{"formula": "Ag2Cu3Pd4", "sg": "Immm", "xc": "r2SCAN", "density of states within about 0.2 eV of the Fermi level [states/eV per atom]": 0.426}
{"formula": "Au3CuNi8", "sg": "P-6m2", "case": "at 6 gigapascals", "xc": "r2SCAN", "remark": "doubtful", "net moment [μB/atom]": 0.4}
{"formula": "Ge2Si9C5", "sg": "R3m", "xc": "EV93", "density of states within about 0.4 eV of the Fermi level [states/eV per atom]": 0.161}
{"formula": "CuPdZr2", "sg": "P4/mmm", "case": "+2% strain along the [110] axis, no transverse cell relaxation", "xc": "BEEF-vdW", "density of states within about 0.2 eV of the Fermi level [states/eV per atom]": 1.175, "mean Fermi velocity [10⁵ m/s]": 3.126, "energy relative to the unstrained cell [meV/atom]": 3.711, "uniaxial stress, positive in tension [GPa]": 3.330}
{"formula": "BiCoHf3", "sg": "P21/m", "xc": "LDA", "calculated band gap [eV]": 0.0}
{"formula": "In5Ag", "sg": "I4/mcm", "case": "at 2 gigapascals", "xc": "HSE06", "calculated band gap [eV]": 0.0}
{"formula": "C18H10Cl2O2S2", "sg": "P-1", "xc": "r²SCAN+D3(BJ)", "volume [Å³/atom]": 11, "experiment": "volume = 11.20 Å³/atom (130 K, diffraction)"}
{"formula": "Nb3VSi2Sn2", "sg": "P-6m2", "xc": "HSE06", "energy of formation [eV/atom]": -0.2}
{"formula": "PbTi2HfO6", "sg": "Fm-3m", "case": "at 8 GPa", "xc": "r2SCAN", "remark": "doubtful", "net moment [μB/atom]": 0.2}
{"formula": "zirconium monosulfide", "sg": "P4/nmm", "case": "biaxial ε∥ = +3%, (110) plane", "xc": "r2SCAN", "volume [Å³/atom]": 19, "experiment": "unstrained ZrS (P4/nmm): volume = 19.88 Å³/atom (diffraction)"}
{"formula": "In4LiY5", "sg": "P4/mmm", "xc": "OFR2", "remark": "doubtful: it includes the strain energy of another functional's geometry", "energy of formation [eV/atom]": -0.4}
{"formula": "GaAlBi2", "sg": "Ama2", "xc": "PBEsol", "density [g/cm³]": 6.701, "mean distance to the nearest neighbour [Å]": 2.742, "lattice constant a [Å]": 8.989, "lattice constant b [Å]": 8.982, "lattice constant c [Å]": 12.64}
{"formula": "ordered Sn0.125Ge0.75Si0.125", "sg": "Amm2", "xc": "r2SCAN", "volume [Å³/atom]": 24}
{"formula": "elemental nitrogen", "sg": "R-3c", "xc": "r²SCAN+D3(BJ)", "remark": "doubtful: the pseudopotential, basis or grid may have caused an error", "calculated band gap [eV]": 7.7, "experiment": "N2 (Pa-3): optical gap = 8.5 eV (film, 6 K, VUV absorption)"}
{"formula": "Cu2BaNb2O7", "sg": "I4/mmm", "xc": "LDA", "volume [Å³/atom]": 12}
{"formula": "Sc4ZnC2Pb", "sg": "P-6m2", "xc": "r2SCAN", "elastic constant C33 [GPa]": 149.2, "elastic constant C44 [GPa]": 25.36, "Poisson's ratio (Hill average)": 0.283, "longitudinal speed of sound in a polycrystal [km/s]": 5.146, "transverse speed of sound in a polycrystal [km/s]": 2.830, "elastic Debye temperature [K]": 358.0}